[DFT-r2SCAN] TiV₄W₂ (#1): E_form = -0.02 eV/atom
[DFT-r2SCAN] BaRuIn₂Ga (#123): intraband plasma frequency = 2.76 eV, rms band velocity at the Fermi level = 3.25 ×10⁵ m/s, product of electrical resistivity ρ and carrier mean free path λ = 23.4 ×10⁻¹⁶ Ω m², min. plasma freq. = 2.50 eV, highest plasma frequency ωp in any direction = 3.21 eV, resistivity scaling figure of merit ρλ for the best axis = 18.3 ×10⁻¹⁶ Ω m²
[DFT-r2SCAN] ScPd₈Sb₂ (#71): modulus of the antimony nuclear quadrupole coupling e²Qq/h = 54.5 MHz, max. NQR freq. (Sb) = 15.2 MHz
[DFT-r2SCAN] Pt₈Ga₃Ge (#6): minimum Pt–Ge interatomic distance = 2.49 Å, minimum Pt–Ga interatomic distance = 2.52 Å
[r²SCAN+U+rVV10] CoFeBrCl₄ (#12): E_form = -0.87 eV/atom
[r²SCAN+rVV10] C₁₆H₁₆BrNO (#4): modulus of the nitrogen nuclear quadrupole coupling e²Qq/h = 3.22 MHz, max. NQR freq. (N) = 2.74 MHz, principal EFG component Vzz at the Br site = 74.9 ×10²¹ V/m², ηQ(Br) = 0.08, modulus of the bromine nuclear quadrupole coupling e²Qq/h = 559 MHz, max. NQR freq. (Br) = 280 MHz
[r²SCAN+rVV10] BaAgSb (#109): average Bader charge of Ba = 1.33 e, average Bader charge of Ag = -0.37 e, average Bader charge of Sb = -0.96 e
[r²SCAN+rVV10] K4Pa3NpSe8 (R-3m), 237Np Mössbauer spectrum: Np IS vs. NpAl₂ = 22 mm/s
[r²SCAN shifted to the HSE06 gap + SOC] K₂NaBiF₆ (#14): refractive index in the long-wavelength limit = 1.54, electronic contribution to the dielectric constant = 2.37, refractive index at a wavelength of 589 nm = 1.56, birefringence Δn at long wavelengths = 0.006, birefringence at 589 nm = 0.006, Abbe number Vd = 36
[DFT-r2SCAN] Ni₅Pt₂Cu (#139): Ni 3d contribution to N(EF) in states per eV per Ni atom = 1.29, Pt 5d contribution to N(EF) in states per eV per Pt atom = 0.80, Cu 3d contribution to N(EF) in states per eV per Cu atom = 0.27
[DFT-r2SCAN] Pt₉In₂Al (#123): average interband dielectric loss factor ε″ over the 800–2500 nm band = 26
[DFT-r2SCAN] Rb₂NaAlO₃ (#12): bandgap (r2SCAN, SOC not included) = 3.35 eV
[DFT-r2SCAN] Zn₂InSbO₆ (#146): CBM effective mass = 0.24 m_0
[DFT-r2SCAN] BaTc(PO₄)₂ (#12): hull distance = 0.0 meV per atom, cohesive energy (E_coh) = 5.67 eV/atom, ρ_calc = 4.22 g/cm^3
[r²SCAN+rVV10] C₈H₁₆Cl₂CuHg₂N₈ (#2): volume per atom = 11.6 Å^3/atom; vs measured: volume = 12.41 Å³/atom (293 K, diffraction)
[DFT-r2SCAN] Ca6Pd2Si (P-62m): 4d-projected electron count per Pd site in the occupied bands = 9.7, occupied Pd 4d band centre relative to EF = -2.75 eV, 3p-projected electron count per Si site in the occupied bands = 4.4, occupied Si 3p band centre relative to EF = -1.87 eV
[DFT-r2SCAN] La₂Y₄Ge₃O₂ (#139): theoretical Eg = 0.00 eV
[r²SCAN+U] Sr₂MnF₆ (#136): mean atoms-in-molecules (AIM) basin volume for Sr = 17.6 Å³, mean atoms-in-molecules (AIM) basin volume for Mn = 10.4 Å³, mean atoms-in-molecules (AIM) basin volume for F = 18.0 Å³
[DFT-r2SCAN] Hf₂Co₂Zn₃ (#12): average Bader charge of Hf = 1.49 e, average Bader charge of Co = -1.05 e, average Bader charge of Zn = -0.29 e
[DFT-HSE06] tetragonal TiSnO₃: theoretical Eg = 2.13 eV; vs measured: TiSnO3 (R-3): band gap = 1.82 eV (powder, diffuse reflectance)
[DFT-r2SCAN] MnTh₂N₃ (#71): shear modulus G = 111 GPa, elastic modulus = 281 GPa, Poisson's ratio (μ) = 0.27, ρ_calc = 10.8 g/cm^3, incompressibility K = 201 GPa, universal anisotropy index (5G_V/GR + KV/KR − 6) = 0.13; vs measured: density = 10.796 g/cm³ (U2CrN3 type, X-ray density, X-ray diffraction)
[DFT-r2SCAN] CaZr(AsO4)2 (C2/m): 4d-projected electron count per Zr site in the occupied bands = 1.7, occupied Zr 4d band center relative to the valence band maximum = -3.83 eV, 4s-projected electron count per As site in the occupied bands = 0.5, occupied As 4s band center relative to the valence band maximum = -8.47 eV, 4p-projected electron count per As site in the occupied bands = 1.2, occupied As 4p band center relative to the valence band maximum = -4.81 eV
[DFT-r2SCAN] Co₃Pt (#139): magnitude of the Pt spin magnetic moment with spin-orbit coupling = 0.37 μ_B, total spin mag. moment incl. SO coupling = 6.22 μB per formula unit
[DFT-r2SCAN] Zr₂NiRh (#11): intraband plasma frequency = 3.92 eV, rms band velocity at the Fermi level = 3.69 ×10⁵ m/s, product of electrical resistivity ρ and carrier mean free path λ = 12.8 ×10⁻¹⁶ Ω m², min. plasma freq. = 3.54 eV, highest plasma frequency ωp in any direction = 4.16 eV, resistivity scaling figure of merit ρλ for the best axis = 12.0 ×10⁻¹⁶ Ω m²
[DFT-r2SCAN] Ag₁₂ZnAl₆ (#148): bare conduction-electron plasma energy Ep = 5.73 eV, smallest principal Drude plasma energy ħω_p = 5.45 eV, lowest plasmon excitation energy = 9.30 eV, −ε′/ε″ (633 nm) = 0.97, absorptance averaged over the solar spectrum in the opaque limit = 23 %, visible light transmittance of a 10 nm film = 23 %
[r²SCAN+rVV10] LaScSb₂ (#166): small-sphere absorption in water over the 400–700 nm range = 12 μm²/μm³, small-sphere absorption in water over the 700–1350 nm range = 4.8 μm²/μm³
[r²SCAN+U] MgCm₂VO₆ (#12): effective density of states for holes at room temperature = 3.2e+20 cm^-3, separation of the two highest valence bands in the VBM spin channel = 1.18 eV, energy separation between the spin-up and spin-down valence-band maxima = 1.00 eV
[DFT-HSE06] Tl₂In₃I₅ (#12): theoretical direct band gap = 1.86 eV, theoretical energy gap including spin-orbit interaction = 1.70 eV, theoretical direct gap Eg,dir with spin-orbit coupling included = 1.70 eV
[DFT-r2SCAN] Mn₂RuIr₉ (#123), 99Ru Mössbauer spectrum: Ru isomer shift relative to Ru metal = -0.17 mm/s, e²qQ for Ru = -0.02 mm/s
[DFT-r2SCAN] SrCo2P2N (I4/mmm): Fermi-level density of states = 0.33 per eV per atom
[r²SCAN+rVV10] elpasolite Cs₂NaYbCl₆: minimum Yb–Cl interatomic distance = 2.58 Å, minimum Na–Cl interatomic distance = 2.70 Å, minimum Cs–Cl interatomic distance = 3.74 Å
[r²SCAN + SOC] C₂₀H₁₅FN₂O₂ (#2): hole-band spin splitting = 0.00 meV, valence-band spin-splitting strength αv = 0.00 eV Å, conduction-band spin splitting = 0.00 meV, SOC-induced spin-splitting parameter α (conduction band) = 0.00 eV Å